First-principles data

| Crystal | Symmetry | Case | Functional | Cell volume per atom [Å³ per atom] | experiment |
|---|---|---|---|---|---|
| 4H-Si | P63/mmc | - | rSCAN | 20.1 | Si (Fd-3m): volume = 20.02 Å³/atom (diffraction) |
| monoclinic Cu<sub>2</sub>CrNiO<sub>4</sub> | P2/c | - | PBE+U | 11.4 | - |
| trigonal Si<sub>2</sub>GeSn | P3m1 | biaxial ε<sub>∥</sub> = +1.2%, (10-10) plane | DFT-PBE | 25.4 | - |
| monoclinic PtPdNi<sub>2</sub>Ge<sub>4</sub> | Pm | biaxial ε<sub>∥</sub> = +1%, (001) plane | SevenNet-l3i5 (machine-learned potential) | 15.2 | - |
| cubic Co | Fd-3m | - | RPBE | 11.9 | Co (Fm-3m): volume = 11.17 Å³/atom (diffraction) |
| ScInN2 | Pmn21 | +2.4% uniaxial strain along [001] | DFT-PBEsol | 14.8 | - |
| tetragonal CsInNb<sub>2</sub>O<sub>7</sub> | P4/mmm | - | MACE-MPA-0 (machine-learned potential) | 16.4 | - |
| TiNbO4 | P21 | - | MACE-MPA-0 (machine-learned potential) | 10.7 | - |
| L11 NiCu | - | biaxial ε<sub>∥</sub> = -3.6%, (0001) plane | EAM (force field) | 10.7 | - |
| HfCl4 | P2/c | - | DFT (LDA) | 23.3 | volume = 27.35 Å³/atom (diffraction) |
| Cs2ClBr | P4/mmm | +1.5% biaxial strain in the (001) plane | MACE-MPA-0 (machine-learned potential) | 40.7 | - |
| cuprite Cu<sub>2</sub>O | - | - | WC | 12.8 | volume = 12.96 Å³/atom (diffraction) |